Computed values

* cubic scandium mononitride, (001) in-plane biaxial strain of +1.2%: r2SCANh calculated smallest direct gap 1.976 eV [experimental value: unstrained ScN (rock-salt, Fm-3m): smallest direct gap 2.1 eV]
* WVC2 (space group Pmm2), +3% biaxial strain in the (001) plane: PBEsol density of states within about 0.2 eV of the Fermi level 0.738 states/eV per atom, mean Fermi velocity 3.026 10⁵ m/s, energy relative to the unstrained cell 36.68 meV/atom, mean in-plane stress, positive in tension 19.65 GPa
* rhombohedral Mn3RuTe8 (space group R-3, no. 148): PET-OMat-S (machine-learned potential) formation energy -0.22 eV per atom
* galena (PbS) (space group Fm-3m), -1% biaxial strain in the (001) plane: LDA volume 24.1 Å³ per atom [experimental value: unstrained PbS (Fm-3m): volume 25.98 Å³/atom (200 K, diffraction)]
* orthorhombic Co2PbCO (space group Fmmm, no. 69): RPBE (remark: doubtful: it includes the strain energy of another functional's geometry) formation energy 0.13 eV per atom
* tetragonal ordered Hf0.75Zr0.25O2 (space group P-4m2, no. 115), +1.6% biaxial strain parallel to (100), zero out-of-plane strain: PBEsol hole mass (harmonic mean over directions) 1.190 m_e, energy relative to the unstrained cell 6.782 meV/atom, mean in-plane stress, positive in tension 6.243 GPa
* Ir2Cu3Al3 (space group P-6m2), at 8 GPa: PBE volume 14.1 Å³ per atom
* orthorhombic CeRbOSe (space group Pmm2, no. 25): MACE-MPA-0 (machine-learned potential) lowest optical phonon at the zone centre (negative if imaginary) 46.29 cm⁻¹
* rhombohedral AgZr (space group R-3m, no. 166): rVV10 formation energy 0.09 eV per atom
* trigonal AlCoIr2 (space group P3m1, no. 156): LDA (VWN) (remark: doubtful) net magnetic moment 0.23 μB per atom
* trigonal GaInPAs (space group P3m1, no. 156): HSE06@PBE calculated smallest direct gap 0.828 eV
* trigonal Al3As2Sb (space group P3m1, no. 156): PBEsol lowest optical phonon at the zone centre (negative if imaginary) 35.28 cm⁻¹
* ε-vanadium oxyphosphate (space group Cc, no. 9): PBEsol volume 11.7 Å³ per atom [experimental value: VPO5 (Pnma): volume 11.87 Å³/atom (diffraction)]
* orthorhombic ZrHf2SiO8 (space group Amm2, no. 38): SevenNet-l3i5 (machine-learned potential) formation energy -3.06 eV per atom
* tetragonal Au5Ag3 (space group I4/mmm, no. 139), (110) in-plane biaxial strain of +2%: PBEsol lattice constant a 5.698 Å, lattice constant c 8.362 Å, density 16.03 g/cm³, mean distance to the nearest neighbour 2.849 Å, shortest distance from Au to its first shell of neighbours 2.849 Å, longest distance from Au to its first shell of neighbours 2.939 Å
* LuCo9Si4 (space group I4/mcm): PBE net magnetic moment 0.35 μB per atom
* tetragonal GeY2S4 (space group I-4m2, no. 119), uniaxial strain ∥ [001]: +2.25%, transverse dimensions constant: PBE calculated smallest direct gap 1.242 eV
* NbS2Cl2, nanosheet, cell parameters taken from NbS2Br2: rSCAN ionization potential 6.04 eV
* Nb3Au (space group Pm-3n): PBEsol density of states within about 0.2 eV of the Fermi level 1.385 states/eV per atom
* rhombohedral Ti2FeMnO6 (space group R3, no. 146): HSE06 largest spin moment on one atom 3.961 μB
* hexagonal ordered Ni2Ge0.5Si0.5 (space group P-6m2, no. 187): rSCAN density of states within about 0.2 eV of the Fermi level 0.566 states/eV per atom
* Mg4CBr4 (space group I4/mmm), at 3 GPa: HSE06@PBE calculated band gap 1.98 eV
* rock-salt AlSb (space group Fm-3m): SevenNet-0 (machine-learned potential) formation energy -0.01 eV per atom [experimental value: AlSb (F-43m): formation enthalpy -50.4 kJ/mol (298 K, tabulated standard enthalpy)]
* Co2Pd3Si10 (space group I4/mmm), +1.6% biaxial strain in the (001) plane, other dimensions held: AM05 density of states within about 0.4 eV of the Fermi level 0.274 states/eV per atom
* trigonal AlGa4InSb6 (space group P3m1, no. 156): PET-MAD-S 1.6 (machine-learned potential) lowest optical phonon at the zone centre (negative if imaginary) 26.03 cm⁻¹
* monoclinic ordered Hf0.5Ti0.5O2 (space group Pc, no. 7), cell parameters taken from HfZrO4: GW (G0W0@PBE) calculated band gap 4.46 eV [experimental value: Hf0.5Ti0.5O2 (orthorhombic, Pbcn): optical gap 3.42 eV (nanostructure, nanocrystalline sputtered film, allowed indirect transition, optical transmission)]
* trigonal AlScYN3 (space group P3m1, no. 156): GW (G0W0@LDA) calculated band gap 1.24 eV
* trigonal Cu3NiPt2 (space group P-3m1, no. 164): revTPSS calculated band gap 0.00 eV
* monoclinic PdNiSi2 (space group P21, no. 4): PET-OMat-S (machine-learned potential) (remark: without LO-TO splitting) highest zone-center phonon frequency 328 cm⁻¹
* trigonal Cd3Mg3S5Se (space group P3m1, no. 156): PBE bulk modulus 53 GPa
* cubic CoAl2Ru (space group Fm-3m, no. 225), at 10 GPa: PBEsol volume 11.7 Å³ per atom
* NiAs-type nickel bismuthide, (11-20) in-plane biaxial strain of +0.8%: PBEsol calculated band gap 0.00 eV [experimental value: unstrained NiBi (B8_1, P63/mmc): band gap 0 eV (a metal, no gap)]